Ba2LaRuO6 (P-1): theory against experiment

### Volume
| source | value | notes |
|---|---|---|
| experiment | 15.59 Å³/atom | diffraction |
| SevenNet-0 (machine-learned potential) | 16.14 Å³/atom | calculated |
| MACE-MPA-0 (machine-learned potential) | 16.12 Å³/atom | calculated |
| MACE-MPA-0+D3(BJ) (machine-learned potential) | 15.83 Å³/atom | calculated |
| LAK | 16.18 Å³/atom | calculated |
| PBEsol | 15.4 Å³/atom | calculated |
| r²SCAN | 15.68 Å³/atom | calculated |
| vdW-DF-cx | 15.58 Å³/atom | calculated |
| HSE06 | 15.51 Å³/atom | calculated |
| PET-OMat-S (machine-learned potential) | 16.05 Å³/atom | calculated |